Computed values

| formula | symmetry | method | remark | formation energy [eV/atom] | lab value |
|---|---|---|---|---|---|
| Ni2Cu | P-3m1 | MACE-MPA-0 (machine-learned potential) | - | 0.02 | - |
| Al$_3$GaSc$_4$N$_8$ | Pm | DFT-PBEsol | - | -1.50 | - |
| vulcanite CuTe | - | PBE+D3(BJ) | - | -0.02 | formation enthalpy -6 kcal/mol, or -0.13 eV/atom (298 K) |
| LiAlBr4 | Cmmm | SevenNet-0+D3(BJ) (machine-learned potential) | - | -1.44 | - |
| Co$_3$Pt$_3$MoTi | P$\bar{4}$m2 | DFT-PBEsol | - | -0.35 | - |
| VTaO$_4$ | P$\bar{4}$2$_1$m | DFT (LDA) | doubtful: it includes the strain energy of another functional's geometry | -3.14 | - |
| Ca2TaSnO6 | P4/mmm | DFT-r2SCAN | - | -2.64 | - |
| MoAg | Cmmm | DFT-PBE | doubtful: it includes the strain energy of another functional's geometry | 0.52 | - |
| Ga$_2$SiO$_5$ | Pnnm | r2SCAN+D3(BJ) | doubtful: it includes the strain energy of another functional's geometry | -2.46 | - |
| Sn$_2$NiCo | Pnnm | BLYP | - | 0.09 | - |
| Si$_3$P$_4$ | P6$_3$ | DFT (LDA) | doubtful: it includes the strain energy of another functional's geometry | 0.07 | - |
| Mo$_2$W | P$\bar{3}$m1 | MS2 | doubtful: it includes the strain energy of another functional's geometry | 0.00 | - |
| TaLuN$_2$F$_2$ | P$\bar{4}$m2 | DFT-PBE | - | -2.23 | - |
| Na3ScF6 | Fm-3m | DFT-r2SCAN | - | -3.42 | - |
| InScN$_2$ | C2/m | DFT-PBEsol | - | -0.93 | - |
| AlB$_2$N$_3$ | P3m1 | DFT-r2SCAN | doubtful: it includes the strain energy of another functional's geometry | -0.72 | - |
| Bi$_2$Ag$_3$SbSe$_6$ | P$\bar{3}$m1 | DFT-PBE | - | -0.24 | - |
| In4TeSe2S | P3m1 | r2SCAN+D3(BJ) | doubtful: it includes the strain energy of another functional's geometry | -0.61 | - |
| TaHfN$_2$ | P$\bar{6}$m2 | DFT-PBE | - | -1.38 | - |
| PbCdNa$_2$ | F$\bar{4}$3m | PET-MAD-S 1.6 (machine-learned potential) | - | -0.24 | - |
| InB$_3$Al$_2$N$_6$ | Cm | PET-MAD-S 1.6 (machine-learned potential) | - | -0.78 | - |
| Nb$_3$ZrO$_8$ | Pmm2 | MACE-MPA-0 (machine-learned potential) | - | -2.67 | - |
| Al$_3$B$_3$N$_4$Sb$_2$ | P3m1 | PET-MAD-S 1.6 (machine-learned potential) | doubtful: it includes the strain energy of another functional's geometry | 0.03 | - |
| Cd4 S1 Se1 Te2 | C2/m | DFT-PBE | - | -0.35 | - |
| alpha-PbCsI$_3$ | Pm$\bar{3}$m | MS2 | - | -1.15 | PbCsI3 (Pnma): formation enthalpy -538.9 kJ/mol (solution calorimetry in DMSO) |
| Nb$_3$Ta$_2$TiN$_6$ | Cm | PET-MAD-S 1.6 (machine-learned potential) | - | -1.29 | - |
| TaSiC$_2$ | P6$_3$mc | RPBE | doubtful: it includes the strain energy of another functional's geometry | 0.08 | - |
| HfZrCN | R3m | rev-vdW-DF2 | doubtful: it includes the strain energy of another functional's geometry | -1.59 | - |
| Hf5As5O2 | C2/m | DFT-r2SCAN | doubtful: it includes the strain energy of another functional's geometry | -1.51 | - |
| MoWSe$_2$Te$_2$ | P$\bar{6}$m2 | LAK | doubtful: it includes the strain energy of another functional's geometry | -0.32 | - |
| palmierite-type V$_2$Ba$_3$O$_8$ | - | PBE+U | - | -3.05 | - |
| rock-salt GaAs | Fm$\bar{3}$m | DFT-PBEsol | - | -0.06 | GaAs (F-43m): formation enthalpy -17 kcal/mol (298 K) |